Simulation summary

At the r²SCAN0 level, Ca3Ga3TaSi2O14 [P321] shows a polycrystalline shear modulus G of 44.0 GPa, an isotropic Young's modulus of 117 GPa, a Poisson's ratio (polycrystalline average) of 0.334, a c11 of 168 GPa, a c12 of 80.2 GPa and a c13 of 83.6 GPa. Experimentally, it has a C11 of 156.3 GPa (impedance and pulse-echo), a C12 of 83.15 GPa (4.2 K, ultrasonic pulse-echo) and a C13 of 77.6 GPa (296 K, at constant electric field).